Simulation summary

crystal  symmetry  system  functional  remark  result  experiment
Pb₂MgS₂Se  P3m1  -  HSE06  -  calculated smallest valence-to-conduction band gap at the same k-point 1.212 eV  -
Cu₂PbSnS₅  P3m1  -  rev-vdW-DF2  -  atomic volume 19.4 A^3/atom  -
Re₂O₄Cl₅  P1  under biaxial strain of +1.5% in the (001) plane, other dimensions fixed  rev-vdW-DF2  doubtful  hole conductivity effective mass (directional harmonic mean) 6.609 m0  -
Ca₂FeNbO₆  P4/mmm  -  LAK  -  magnetic moment per atom 0.49 μB per atom  -
GaAlSb2  P2/m  -  PBEsol  -  calculated density 4.803 g/cm^3; ⟨dNN⟩ 2.594 Å; cell parameter a 7.535 Å; b 4.359 Å; unit-cell parameter c 7.593 Å; interaxial angle β in the conventional cell 109.4 deg  -
CuGaSe₂  P6₃/mmc  -3% (0001) biaxial strain  PBEsol  -  cell parameter a 3.675 Å; unit-cell parameter c 14.63 Å; calculated density 5.651 g/cm^3; ⟨dNN⟩ 2.322 Å; shortest center-to-vertex distance in the Ga coordination polyhedron 2.549 Å; longest Ga–neighbour distance in the first coordination sphere 2.549 Å  unstrained CuGaSe2 (chalcopyrite, I-42d): density 5.57 g/cm³ (X-ray density, X-ray diffraction)
3C-SiC  F4̄3m  -1.5% strain applied along the [110] axis  SevenNet-l3i5 (machine-learned potential)  -  strain energy per atom 2.400 meV atom⁻¹; σ_uniaxial (tensile > 0) -4.868 GPa  -
ordered Hf₀.₂₅Zr₀.₇₅N  R3̄m  -  PW91  doubtful: it includes the strain energy of another functional's geometry  ΔHf -1.99 eV per atom  -
Pb₂GaNbO₆  P4/mmm  -  PBEsol  -  C13 116.2 GPa; C33 270.7 GPa; C44 88.19 GPa  -
BaAuBi  P6₃/mmc  at the lattice parameters of BaAgBi  PBEsol+D3(BJ)  -  calculated electronic band gap 0.00 eV  -
arsenolite (As₂O₃)  Fd3̄m  -  LDA  -  atomic volume 14.8 A^3/atom  volume 16.97 Å³/atom (295 K, diffraction)
NiSi₃P₄  I4̄2m  at 4 GPa  PBE  -  atomic volume 17.1 A^3/atom  NiSi3P4 (I-42m) at ambient pressure: volume 17.22 Å³/atom (diffraction)
Pb₂HfTiO₆  I4/m  -  r2SCAN  -  calculated electronic band gap 2.58 eV  -
Al₂InN₃  P3̄m1  under biaxial strain of +2% in the (0001) plane, other dimensions fixed  LDA  -  electron band mass 0.33 m0  -
CrMoO₆  -  2D sheet, -1% in-plane biaxial strain  PBEsol  doubtful  E_vac − E_VBM 8.55 eV  -
Al₅InWO₁₂  P1  +0.5% (001) biaxial strain  HSE06@PBE  -  calculated smallest valence-to-conduction band gap at the same k-point 4.868 eV  -
ordered Mg₀.₇₅Cd₀.₂₅O  Pm3̄m  +1% (001) biaxial strain  BLYP  -  electron band mass 0.23 m0  -
HfWTi₂O₈  Pmm2  -  r2SCAN  -  N(E) within ~0.4 eV of EF 0.135 states/eV per atom  -
ordered Sn₀.₂Ge₀.₈Te  I4/mmm  -  MACE-MPA-0 (machine-learned potential)  -  atomic volume 28.2 A^3/atom  -
MnCoNi₆  Pmm2  +3% strain applied along the [001] axis  PET-OMat-S (machine-learned potential)  -  strain energy per atom 6.865 meV atom⁻¹; σ_uniaxial (tensile > 0) 6.548 GPa  -
hexagonal Gd₂O₃  P3̄m1  +2.4% strain applied along the [0001] axis  PBE  -  mean ε_trans -0.577 %  -
Ag₂LiScI₆  Fm3̄m  at 6 GPa  PBEsol  doubtful  N(E) within ~0.2 eV of EF 0.221 states/eV per atom  -
Cs₂NaInCl₆  Fm3̄m  +1.6% (001) biaxial strain  optB88-vdW  -  atomic volume 30.2 A^3/atom  -
SnSi₂O₆  C222  +3% (100) biaxial strain  PBE  doubtful  hole conductivity effective mass (directional harmonic mean) 2.234 m0; strain energy per atom 10.38 meV atom⁻¹  -
CuAlTe₂  P3m1  at 4 GPa  B3LYP  -  calculated electronic band gap 0.69 eV  CuAlTe2 (I-42d) at ambient pressure: band gap 2.06 eV (approximate)
InPS4  I-4  +0.75% biaxial strain in the (100) plane  r2SCAN  -  strain energy per atom 0.417 meV atom⁻¹; average in-plane stress (tensile positive) 0.353 GPa  -
wurtzite CdTe  -  -  PBEsol  -  atomic volume 34.2 A^3/atom  CdTe (F-43m): volume 34.01 Å³/atom (diffraction)
LaMnSi₂  Cmcm  -1% (010) biaxial strain  PBE  -  N(E) within ~0.2 eV of EF 0.329 states/eV per atom; spin polarization near EF -13.31 %; largest single-site spin moment (m_max) 2.152 Bohr magnetons  unstrained LaMnSi2 (TbFeSi2 type, Cmcm): ordered moment 2.07 μB (for Mn, neutron diffraction)
ordered Ge₀.₃₇₅Si₀.₆₂₅  Amm2  +4.5% (001) biaxial strain  LDA  without LO-TO splitting  top zone-centre optical mode 454 cm-1  -
Cd₂SrIrO₆  Fm3̄m  -  PBEsol  -  atomic volume 14.7 A^3/atom  -
NaBiS₂  R3̄m  under biaxial strain of +2.25% in the (0001) plane, other dimensions fixed  PBE  -  calculated electronic band gap 1.30 eV  NaBiS2 (alloy, Fm-3m): band gap 1.4 eV (nanostructure, optical absorption)
Mo₂Ni₃Ag₃  Pm  -  PBE  -  N(E) within ~0.2 eV of EF 0.840 states/eV per atom  -